Formula & Space group & Case & experiment & Functional & Result \\
\hline
zinc-blende MgS & - & - & MgS (Fm-3m): bulk modulus = 78.9 GPa & r2SCAN+D4 & bulk modulus K 62 GPa \\
La2CCl & R-3m & - & - & DFT-r2SCAN & near-Fermi-level density of states (DOS, window half-width ≈ 0.2 eV) 0.373 states/eV per atom; Fermi velocity averaged over the Fermi surface 5.191 10⁵ m/s \\
rock-salt CaTe & - & -1% uniaxial strain parallel to [001] & unstrained CaTe (Fm-3m): volume = 31.93 Å³/atom (diffraction) & DFT-r2SCAN & V/N 32.4 Å^3/atom \\
La₂CoAlO₆ & P4/mmm, no. 123 & under 5 GPa & - & DFT-PBE & net spin moment 0.06 μB/atom \\
Ni & Fm-3m & started as Fmmm & band gap = 0 eV (a metal, no gap) & DFT-PBE & calculated band gap 0.00 eV \\
TiSiO₄ & Cmmm, no. 65 & (001)-plane biaxial strain: +1.5% & - & DFT-PBE & calculated smallest direct gap 1.139 eV \\
PtPd3GeSi3 & Pm & - & - & r2SCAN+rVV10 & V/N 15.1 Å^3/atom \\
LaScO₃ & P3m1, no. 156 & under 12 GPa & LaScO3 (Pnma) at ambient pressure: volume = 13.31 Å³/atom (diffraction) & DFT-PBEsol & V/N 12.5 Å^3/atom \\
cubic BaZrO3 & Pm-3m & - & Debye temperature = 544 K (from elastic constants, ultrasonic pulse echo) & SevenNet-l3i5 (machine-learned potential) & polycrystalline longitudinal sound velocity 6.690 km s⁻¹; polycrystalline transverse sound velocity 3.853 km s⁻¹; θ_D from the mean sound velocity 511.8 K \\
Bi₄Sb₂Te₉ & - & sheet, strained +1% along both in-plane axes & - & r2SCAN+D3(BJ) & strain energy E_s 1.567 meV atom⁻¹; mean in-plane 2D stress (positive = tensile) 0.756 N/m \\
Al4Se3S & P3m1 & - & - & PBE+D3(BJ) & directionally averaged hole effective mass (harmonic mean) 0.466 mₑ \\
Hf₂ZrSiO₈ & I4̄m2, no. 119 & - & - & DFT-PBE & calculated smallest direct gap 4.303 eV \\